Calculated properties

[AM05] CsCl-type TmCd (Pm-3m): ΔHf = -0.3 eV atom⁻¹
[r2SCAN+D4] orthorhombic vanadium hemicarbide (V2C) (Pbcn): ΔHf = -0.6 eV atom⁻¹ [observed: V2C (phase not stated): formation enthalpy -0.50881 eV/atom (298 K)]
[rVV10] RbSn2Br5 (I4/mcm): ΔHf = -1.1 eV atom⁻¹
[rev-vdW-DF2] orthorhombic YGa (Cmcm): ΔHf = -0.7 eV atom⁻¹ [observed: formation enthalpy -140 kJ/mol (powder, high-temperature direct synthesis calorimetry)]
[rev-vdW-DF2] AlB2-type lutetium diboride: ΔHf = -0.7 eV atom⁻¹
[optB86b-vdW] Ta4AlC3 MAX phase: ΔHf = -0.6 eV atom⁻¹
[r²SCAN] beta-cadmium tellurite: ΔHf = -1.3 eV atom⁻¹ [observed: CdTeO3 (amorphous): formation enthalpy -618 kJ/mol, or -1.28 eV/atom]
[HSE] tetragonal pentaniobium trisilicide (Nb5Si3) (I4/mcm): ΔHf = -0.8 eV atom⁻¹ [observed: formation enthalpy -516 kJ/mol (give or take 0.025, at 298 K)]